Calculated properties

Q: What does PBEsol give for Sc₂Cr₂CSi₂ (C2/m)?
A: The density of states within about 0.2 eV of the Fermi level is 0.383 states/eV per atom.

Task: estimate the HSE06+D3(BJ) result for 1T-titanium(IV) sulfide (-2% uniaxial strain along [0001]).
Answer: computed band gap 0.57 eV
In the lab, TiS2 (P-3m1) shows a band gap of 0.3 eV (give or take 0.1, an indirect gap, at an unstated temperature, by angle-resolved photoemission, on a nearly stoichiometric sample).

Q: What does TASK give for Sb₆SeS₅ (P1) (at 0.5 GPa)?
A: The density of states within about 0.4 eV of the Fermi level is 0.062 states/eV per atom.

Task: estimate the HSE06 result for Al7AsSb6 (I-4m2).
Answer: elastic constant C33 89.77 GPa, elastic constant C44 42.76 GPa, Poisson's ratio (Hill average) 0.256, Vickers hardness (empirical estimate) 5.134 GPa, longitudinal speed of sound in a polycrystal 4.995 km/s and transverse speed of sound in a polycrystal 2.860 km/s